formula & space group & case & functional & result & experiment \\
\hline
ZnPS$_3$ & No. 12 & - & PBE+D3(BJ) & unit-cell parameter a 5.922 Å; length of lattice vector b 10.26 Å; c-axis lattice parameter 6.653 Å; density ρ 3.311 g/cm³; mean distance to the closest neighbouring atom 2.135 Å; conventional unit cell angle β 107.1 ° & a = 5.97 Å (on the paper's own axes), density 3.18 g/cm³ (monoclinic) \\
LiAlH4 & P-43m & Cd substituting for Al, 1 in 8 & PBEsol & unit-cell parameter a 4.043 Å; mean distance between the dopant and its 4 nearest neighbours 1.798 Å; per-atom volume change ΔV/V$_0$ 1.155 % & - \\
Bi$_4$Te$_3$ & No. 12 & - & PBE+D3(BJ) & unit-cell parameter a 7.702 Å; length of lattice vector b 4.442 Å; c-axis lattice parameter 14.11 Å; density ρ 8.531 g/cm³; mean distance to the closest neighbouring atom 3.100 Å; avg. distance from Te to its 3 NNs 3.136 Å & Bi4Te3 (pilsenite, R-3m): density 8.45 g/cm³ \\
ordered ZnSe$_{0.5}$Te$_{0.5}$ & No. 3 & - & PBEsol & unit-cell parameter a 7.117 Å; length of lattice vector b 4.110 Å; c-axis lattice parameter 9.276 Å & - \\
BaZrO3 & Cmmm & under +1.2% of biaxial strain in the (110) plane & PBE & unit-cell parameter a 5.936 Å; length of lattice vector b 6.056 Å; c-axis lattice parameter 4.282 Å & - \\
TiWBSe & No. 187 & - & PBEsol & unit-cell parameter a 3.291 Å; c-axis lattice parameter 11.66 Å & - \\
NbN & No. 109 & - & PBE & unit-cell parameter a 2.911 Å; c-axis lattice parameter 10.33 Å; density ρ 8.112 g/cm³; mean distance to the closest neighbouring atom 2.224 Å; smallest interatomic separation 2.224 Å & NbN (δ, cubic, B1 (rock-salt), Fm-3m): density 8.47 g/cm³ (calculated from X-ray lattice constants) \\
Mg2Cu3Si & P63/mmc & - & r2SCAN & unit-cell parameter a 4.978 Å; c-axis lattice parameter 7.812 Å; density ρ 5.296 g/cm³; mean distance to the closest neighbouring atom 2.560 Å; smallest interatomic separation 2.433 Å & a = 5.001, c = 7.872 Å (X-ray diffraction) \\
ordered Ga$_{0.5}$Al$_{0.5}$Sb & No. 115 & substitutional Zn on the Ga site, 1 in 8 & PBE & unit-cell parameter a 4.395 Å; c-axis lattice parameter 6.216 Å; mean distance between the dopant and its 4 nearest neighbours 2.655 Å; per-atom volume change ΔV/V$_0$ -0.363 % & - \\
TaN & - & slab cut parallel to the (11$\bar{2}$0) plane, about 10 Å thick & PBE & unit-cell parameter a 2.898 Å; length of lattice vector b 5.110 Å; mean distance to the closest neighbouring atom 2.172 Å; height difference Δz between the highest and lowest atoms 8.673 Å & - \\
WSi$_2$ & No. 71 & substitutional In on the Si site, under -0.5% of biaxial strain in the (100) plane, 1 in 18 & PBEsol & unit-cell parameter a 3.186 Å; length of lattice vector b 3.255 Å; c-axis lattice parameter 7.775 Å; mean distance between the dopant and its 10 nearest neighbours 2.674 Å; per-atom volume change ΔV/V$_0$ 1.296 % & - \\
3C-SiC & - & - & PBE & unit-cell parameter a 4.386 Å; density ρ 3.156 g/cm³; mean distance to the closest neighbouring atom 1.899 Å; avg. distance from Si to its 4 NNs 1.899 Å & a = 4.349 Å (β (cubic)), density 3.2 g/cm³ (3C, 300 K) \\
NaFeO$_2$ & No. 12 & substitutional Zn on the Na site, 1 in 8 & PBE & unit-cell parameter a 5.359 Å; length of lattice vector b 3.023 Å; c-axis lattice parameter 5.582 Å; mean distance between the dopant and its 6 nearest neighbours 2.212 Å; per-atom volume change ΔV/V$_0$ -1.212 % & - \\
ScIn$_2$GaO$_6$ & No. 146 & substitutional Al on the Ga site, 1 in 4 & PBEsol & unit-cell parameter a 5.321 Å; c-axis lattice parameter 14.19 Å; mean distance between the dopant and its 6 nearest neighbours 1.960 Å; per-atom volume change ΔV/V$_0$ -0.792 % & - \\
ordered AgIn$_{0.5}$Ga$_{0.5}$O$_2$ & No. 187 & substitutional N on the O site (site 2 of 4), 4.17% N & PBE & unit-cell parameter a 3.188 Å; c-axis lattice parameter 25.26 Å; mean distance between the dopant and its 4 nearest neighbours 2.035 Å; per-atom volume change ΔV/V$_0$ 0.056 % & - \\
Si$_4$GeC$_3$ & No. 215 & substitutional Al on the Si site, 25% Al & PBE & unit-cell parameter a 4.720 Å; mean distance between the dopant and its 4 nearest neighbours 2.143 Å; per-atom volume change ΔV/V$_0$ 2.069 % & - \\